Pb7SnSe8 (space group Fm-3m, No. 225) by SOGGA -> speed of sound (longitudinal, polycrystalline) 3.400 km/s, polycrystalline transverse sound velocity 1.907 km/s, Debye temperature Θ_D from the average sound velocity 208.7 K
alpha-Ta2C (space group P-3m1) by PET-MAD-S 1.6 (machine-learned potential) -> elastic constant C44 100.5 GPa, Poisson's ratio (Voigt–Reuss–Hill average) 0.285, speed of sound (longitudinal, polycrystalline) 5.245 km/s, polycrystalline transverse sound velocity 2.874 km/s, Debye temperature Θ_D from the average sound velocity 397.5 K
Mo2VReS8 (space group Imm2, No. 44), (010) plane strained biaxially by +1.2% by r2SCAN+D3(BJ) -> directionally averaged hole effective mass (harmonic mean) 0.774 m_e, strain energy per atom 4.278 meV per atom, ⟨σ_∥⟩ (tension positive) 3.315 GPa
Cs3SbO4 (space group Imm2) by DFT (PBEsol) (remark: doubtful) -> directionally averaged hole effective mass (harmonic mean) 3.552 m_e
M'-YTaO4 (space group P2/c), +2.4% shear strain between [100] and [010] by HSE06 hybrid DFT -> theoretical minimum direct energy gap 6.130 eV, strain energy per atom 1.627 meV per atom, stress in shear 1.768 GPa [experimental value: unstrained YTaO4 (C2/c): optical gap 5.0 eV (single crystal, absorption edge from Tauc plots of polarized transmittance)]
1T-PdSe2 (space group P-3m1), -1.2% uniaxial strain along [0001] by HSE06 hybrid DFT -> near-Fermi-level density of states (DOS, window half-width ≈ 0.2 eV) 0.294 states/eV per atom, average Fermi velocity 5.119 10⁵ m/s
Au6Al (space group R-3, No. 148), external pressure of 10 GPa by DFT (PBEsol) -> volume per atom 16.2 Å^3/atom
V2CrMn (space group P4/mmm, No. 123) by HSE06 hybrid DFT -> bulk modulus B_0 262 GPa
Pd5PbAs (space group P4/mmm, No. 123), (001) plane strained biaxially by -0.8% by AM05 (remark: doubtful) -> near-Fermi-level density of states (DOS, window half-width ≈ 0.2 eV) 0.409 states/eV per atom
Zn6Se4TeS (space group C222, No. 21) by Stillinger-Weber (force field) (remark: without LO-TO splitting) -> maximum zone-center phonon frequency (no LO-TO splitting) 415 cm⁻¹
Co2AuCu2In (space group P3m1, No. 156) by r2SCAN meta-GGA -> near-Fermi-level density of states (DOS, window half-width ≈ 0.2 eV) 0.784 states/eV per atom, spin polarisation near the Fermi level -60.71 %, largest single-site spin moment (m_max) 1.567 μB
Rh5Al3 (space group Cmmm, No. 65) by r2SCAN meta-GGA -> calculated density 9.144 g/cm3, nearest-neighbor distance averaged over all atoms 2.562 Å, unit-cell parameter a 6.378 Å, b lattice parameter 8.288 Å, c-axis lattice parameter 4.091 Å, mean first-shell distance at the Rh site 2.714 Å
Hf3Mo2Se9Te (space group P3m1, No. 156), external pressure of 0.5 GPa by r2SCAN+rVV10 -> unit-cell parameter a 3.619 Å, c-axis lattice parameter 30.90 Å, calculated density 7.420 g/cm3, nearest-neighbor distance averaged over all atoms 2.627 Å, shortest Te–X distance (X in the first shell) 2.765 Å, distance from Te to its farthest first-shell neighbor 2.765 Å
KNiSbBr2Cl4 (space group C2, No. 5) by r2SCAN+rVV10 -> ΔE_f -1.27 eV atom⁻¹
Ba2LuRuO6 (space group Fm-3m, No. 225), starting from the Fm-3m structure by r2SCAN meta-GGA -> ΔE_f -2.80 eV atom⁻¹
C6H3F3 (space group C2/c), at 3 GPa by r2SCAN+D4 -> conduction-band effective mass 2.65 m_e